{"compound": "CuCd2GaS4", "space_group": "#121", "method": "DFT-PBEsol", "volume [Å³ per atom]": 21.4}
{"compound": "Zr2N2O", "space_group": "C2/m", "method": "DFT (r2SCAN)", "volume [Å³ per atom]": 14.0}
{"compound": "Ba2CuP2O8", "space_group": "#12", "method": "DFT-PBEsol", "remark": "not the ground state", "volume [Å³ per atom]": 15.8}
{"compound": "KO3Br", "space_group": "R3m", "method": "DFT (LDA)", "volume [Å³ per atom]": 15.2, "observed": "volume = 16.95 Å³/atom (diffraction)"}